First-principles data

When β-KrF2 in P42/mnm is calculated with B1WC, the calculated minimum direct energy gap is 5.158 eV.

Experimentally, Xe (solid, Fm-3m) at ambient pressure has a band gap of 9.3 eV (55 K). We ran TASK on Xe in Im-3m (at 2 GPa) and found that its calculated minimum direct energy gap is 9.813 eV.

We ran hybrid DFT (HSE06) on tetragonal NaCa2GaO4 in I-42m and found that its calculated minimum direct energy gap is 4.844 eV.

We ran M08-SO on tetragonal Mg2CdZnTe4 in I-42m (+1% (001) biaxial strain) and found that its calculated minimum direct energy gap is 3.529 eV.

When tetragonal Sr2AlNbO6 in P4/mmm (under uniaxial strain of +2% in the [001] direction, other dimensions fixed) is calculated with HSE12, the calculated minimum direct energy gap is 3.017 eV.

When HBr phase III (+2.4% (001) biaxial strain) is calculated with r2SCAN+D3(BJ), the calculated minimum direct energy gap is 5.319 eV.

Experiment gives unstrained SiC (3C, F-43m) a smallest direct gap of 6.0 eV (298 K). We ran DFT (r2SCAN) on trigonal SiC in P3m1 (+2% uniaxial strain parallel to [1-100]) and found that its calculated minimum direct energy gap is 3.209 eV.

We ran evGW0@r2SCAN on BaAl2HfO6 in P4/mmm and found that its calculated minimum direct energy gap is 4.416 eV.

When monoclinic Hf2Te3SeCl4 in Cm (at the lattice parameters of Hf2Te3SCl4) is calculated with evGW0@r2SCAN, the calculated minimum direct energy gap is 1.718 eV.

When triclinic C4H12F4O2Se2Sn2 in P-1 is calculated with HLE16, the calculated minimum direct energy gap is 4.381 eV.

Measurements on TiO2 (anatase, I41/amd) find a smallest direct gap of 3.98 eV (experiment quoted from earlier work). We ran GW (G0W0 from r2SCAN) on ramsdellite TiO2 and found that its calculated minimum direct energy gap is 4.249 eV.

We ran DFT (r2SCAN) on monoclinic Cd4In2AsPN8 in Pm (at the lattice parameters of Zn4In2AsPN8) and found that its calculated minimum direct energy gap is 1.184 eV.

Experimentally, unstrained Ta2O5 (Amm2) has a band gap of 4.0 eV (powder, diffuse reflectance). When monoclinic Ta2O5 in C2/m (+1.6% uniaxial strain parallel to [001]) is calculated with DD-r2SCANH, the calculated minimum direct energy gap is 6.167 eV.

When Cu2AlBSe4 in Ama2 is calculated with TASK, the calculated minimum direct energy gap is 1.099 eV.

When monoclinic TlNbOBr4 in C2 is calculated with hybrid DFT (HSE06), the calculated minimum direct energy gap is 2.123 eV.

We ran DFT (r2SCAN) on monoclinic AsOF in Cc (+2% (100) biaxial strain) and found that its calculated minimum direct energy gap is 4.764 eV.

Experiment gives unstrained LiNbO3 (R3c) a smallest direct gap of 4.3 eV (single crystal, 298 K, direct transition). We ran GW (G0W0 from HSE06) on ilmenite-type LiNbO3 (under uniaxial strain of +2.25% in the [1-100] direction, other dimensions fixed) and found that its calculated minimum direct energy gap is 6.321 eV.

When AgIn4I5 in R-3m is calculated with hybrid DFT (HSE06), the calculated minimum direct energy gap is 1.838 eV, the harmonic mean of the directional hole effective masses is 0.323 m_e, the elastic stiffness coefficient c11 is 16.43 GPa, the elastic stiffness coefficient c12 is 18.35 GPa, the elastic stiffness coefficient c13 is 14.42 GPa and the elastic stiffness coefficient c33 is 23.84 GPa.

We ran TM on Sn2S3Se in P-1 and found that its calculated minimum direct energy gap is 1.073 eV.

When trigonal BaB2O3F2 in P31m (at the lattice parameters of PbB2O3F2) is calculated with M05, the calculated minimum direct energy gap is 11.03 eV.

When triclinic C8H21NO4Te in P-1 is calculated with HISS+SOC, the calculated minimum direct energy gap is 5.766 eV.

We ran MS2 on thortveitite (Sc2Si2O7) and found that its calculated minimum direct energy gap is 5.108 eV.

When orthorhombic Mg3Zn2Se2Te3 in Imm2 is calculated with hybrid DFT (HSE06), the calculated minimum direct energy gap is 2.652 eV.

When vacancy-ordered double perovskite Rb2SeBr6 is calculated with DFT (LDA), the calculated minimum direct energy gap is 2.029 eV.